Calculated properties

Sr2FeMoO6 (Fm-3m) (at 2 GPa) was studied in PBEsol (remark: doubtful), where its DOS near E_F (about ±0.2 eV) equals 0.162 states/eV per atom, its spin polarisation in the vicinity of the Fermi level equals -94.45 % and its max. atomic spin moment m_s equals 3.515 μ_B. tin diselenide (Fd-3m, no. 227) (fixed SnS2 cell) was studied in PBE, where its average nearest-neighbor distance equals 2.695 Å and its average Se-site bond length (3 nearest neighbors) equals 2.695 Å. Within r2SCAN+rVV10, Mg2YPO6 (Cc) (remark: doubtful) is found to have a hole effective mass (harmonic mean over directions) of 5.172 m_e. MoAsBr (P-6m2, no. 187) was studied in TPSS, where its calculated E_g equals 0.00 eV. zinc blende ZnO was studied in PBEsol, where its K_0 equals 145 GPa. When ZnO (wurtzite, P63mc) is measured, the bulk modulus is 144 GPa (single crystal, average computed from measured stiffnesses). MnFeNi2 (Pmmm, no. 47) (-1% isotropic strain within the (001) plane) was studied in PBEsol, where its longest Mn bond length in the first coordination shell equals 2.496 Å and its out-of-plane strain normal to (001) equals 0.633 %. Within SevenNet-0 (machine-learned potential), MnVAs2Br2 (Pm, no. 6) (under 1 GPa pressure) (remark: doubtful: it relaxed to a cell whose proportions differ from the given one's by over 8%) is found to have an atomic volume of 20.0 Å3/atom. Within PBEsol, GdCo3B2 (P6/mmm, no. 191) (+3% strain along [0001], no Poisson relaxation) is found to have a net magnetic moment μ of 1.15 μB per atom. In the lab, unstrained GdCo3B2 (P6/mmm) shows a saturation moment per atom of 1.09 μB (magnetization at 4.2 K up to 7 T). ordered InSe0.25S0.75 (Pm, no. 6) was studied in PET-OMat-S (machine-learned potential) (remark: doubtful: it relaxed to a cell whose proportions differ from the given one's by over 8%), where its G_VRH equals 14.04 GPa, its Hill Young's modulus E_H equals 33.84 GPa, its Poisson's ratio (Hill) equals 0.205, its isotropic aggregate V_P equals 2.797 km/s, its v_t (polycrystal) equals 1.704 km/s and its elastic Debye temperature θ_D equals 186.3 K. Within r2SCAN+D3(BJ)-ATM, A-lanthanum oxide (+2% uniaxial strain parallel to [1-100]) (remark: doubtful) is found to have an average electron effective mass of 1.60 m_e. Within HSE06, a two-dimensional structure of cadmium chloride (biaxially strained in plane by -0.8%) is found to have a calculated E_g (direct) of 5.274 eV. Within PBEsol, BAlNP (R3m, no. 160) (+2% isotropic strain within the (0001) plane) is found to have a lowest zone-centre optic mode frequency (negative when imaginary) of 194.1 cm^-1 and a direction-averaged optical dielectric constant of 7.322. yttrium oxytelluride (I4/mmm, no. 139) (-1% isotropic strain within the (001) plane) was studied in PBEsol, where its atomic volume equals 18.4 Å3/atom. Pb2SSeTe2 (C2/m, no. 12) was studied in PBEsol, where its DOS near E_F (about ±0.4 eV) equals 0.475 states/eV per atom. Within PBE, a two-dimensional structure of ordered MoS0.5Se1.5 (+1% in-plane uniaxial strain perpendicular to the shortest lattice vector) is found to have a strain energy per atom of 1.024 meV/atom and a uniaxial membrane stress (negative in compression) of 1.034 N/m. Within PBE, TiCoSi (Pnma, no. 62) (+3% strain along [010], no Poisson relaxation) is found to have a DOS near E_F (about ±0.4 eV) of 0.824 states/eV per atom, a strain energy per atom of 9.053 meV/atom and a uniaxial stress (+ tensile, − compressive) of 8.025 GPa. ordered Na0.5Li0.5Pd3 (C2/m, no. 12) (+2% isotropic strain within the (001) plane) was studied in r2SCAN, where its calculated E_g equals 0.00 eV. PbGe3 (P6_3mc, no. 186) was studied in r2SCAN, where its DOS near E_F (about ±0.2 eV) equals 0.135 states/eV per atom. FeCoPt (P3m1, no. 156) was studied in WC, where its calculated E_g equals 0.00 eV. Within GFN1-xTB (tight binding), ZrSi4C5 (P3m1, no. 156) is found to have a lowest zone-centre optic mode frequency (negative when imaginary) of 50.01 cm^-1. Within MACE-MPA-0 (machine-learned potential), GaAl3N4 (P-43m) (-3% biaxial strain in the (001) plane, other dimensions held) is found to have a strain energy per atom of 27.89 meV/atom and a mean in-plane normal stress in the tension-positive convention of -14.55 GPa. ZnCrTe2 (Pmmm, no. 47) was studied in PBE (remark: not the ground state), where its DOS near E_F (about ±0.4 eV) equals 0.544 states/eV per atom and its max. atomic spin moment m_s equals 3.977 μ_B. SnGe2SiO8 (P2/m, no. 10) (+1% biaxial strain parallel to (001), zero out-of-plane strain) was studied in HSE06@PBE, where its calculated E_g equals 3.31 eV. Within TPSS, HfZr2WC4 (Cm, no. 8) (remark: doubtful: it includes the strain energy of another functional's geometry) is found to have an E_form of -0.80 eV per atom. Hf3Co4Ni2Si6 (Fmmm, no. 69) was studied in PBE, where its DOS near E_F (about ±0.4 eV) equals 0.571 states/eV per atom. K2CdSe2O6 (R-3m) (on the lattice of Rb2CdSe2O6) was studied in PBEsol, where its lowest zone-centre optic mode frequency (negative when imaginary) equals -49.48 cm^-1, its direction-averaged optical dielectric constant equals 3.169, its mean long-wavelength refractive index equals 1.780 and its n_e − n_o equals -0.214. In3GaTe2Se2 (P3m1, no. 156) was studied in PBE+D3(BJ), where its K_0 equals 26 GPa. Cr2CoPd (P4/mmm) was studied in PET-OMat-S (machine-learned potential), where its G_VRH equals 111.5 GPa, its Hill Young's modulus E_H equals 278.6 GPa, its C11 equals 389.7 GPa, its C12 equals 25.20 GPa, its C13 equals 131.1 GPa and its C33 equals 316.5 GPa. A two-dimensional structure of boron antimonide (biaxially strained in plane by +2%) was studied in PBE, where its ionisation energy equals 4.70 eV. MnMgC2O6 (R-3, no. 148) was studied in PBE, where its atomic volume equals 10.1 Å3/atom. Within PBEsol, GeSiO4 (I41md) (+1% biaxial strain in the (001) plane, other dimensions held) is found to have a mean in-plane normal stress in the tension-positive convention of 4.921 GPa. Within LDA, rammelsbergite (nickel diarsenide) (+3.6% uniaxial strain parallel to [010]) is found to have a calculated E_g of 0.00 eV. Experimentally, unstrained NiAs2 (β, rammelsbergite, marcasite type, Pnnm) has a band gap of 0.05 eV (ceramic, thermal gap, approximate, from data at 400-500 K, resistivity vs temperature).